DFT results

## SrCo3P (P4/nmm)
GGA-PBE results
atomic volume: 15.5 Å3/atom

## B2 nickel monosilicide (Pm-3m)
SevenNet-l3i5 (machine-learned potential) results
atomic volume: 11.3 Å3/atom
measured: NiSi (Pnma): volume = 12.09 Å³/atom (diffraction)

## Ni4As3Bi (Pmm2), uniaxially strained by -1.5% along [100]
MACE-MPA-0 (machine-learned potential) results
atomic volume: 15.7 Å3/atom

## Co3Ag3Sn2 (R-3m)
PET-OMat-S (machine-learned potential) results
atomic volume: 16.3 Å3/atom

## ordered GaAs0.6Sb0.4 (R3m)
r2SCAN meta-GGA results
atomic volume: 25.2 Å3/atom

## InGaAlP3 (Imm2), +1% biaxial strain in the (001) plane
GGA-PBE results
atomic volume: 23.0 Å3/atom

## LiAlSn2O6 (R3), biaxially strained by +1.2% in the (0001) plane
rigid-ion Morse (force field) results
atomic volume: 10.7 Å3/atom

## Hf2NbTi3C6 (C2/m), biaxially strained by -1.2% in the (001) plane
MACE-MPA-0 (machine-learned potential) results
atomic volume: 11.0 Å3/atom

## Ta2TiC3 (C2/m), -1.5% uniaxial strain along [100]
CHGNet 0.3.0 (machine-learned potential) results
atomic volume: 10.9 Å3/atom

## SrCaNb2O6 (P4/mmm)
SevenNet-l3i5 (machine-learned potential) results
atomic volume: 13.5 Å3/atom

## wurtzite AlN (P63mc), -0.75% biaxial strain in the (0001) plane
PBE+D3(BJ) results
atomic volume: 10.3 Å3/atom
measured: unstrained AlN (P63mc): volume = 10.43 Å³/atom (diffraction)

## Pb2ZrHfO6 (P4/mmm)
GGA-PBE results
atomic volume: 14.6 Å3/atom

## PbCuO2 (P4mm)
DFT-LDA results
atomic volume: 14.3 Å3/atom

## alpha-zirconium
GGA-PBEsol results
atomic volume: 22.5 Å3/atom
measured: volume = 23.28 Å³/atom (diffraction)

## SrAl2SnO6 (R32)
GGA-PBEsol results
atomic volume: 10.4 Å3/atom

## CsPbCl2Br (P4/mmm)
SevenNet-l3i5 (machine-learned potential) results
atomic volume: 39.6 Å3/atom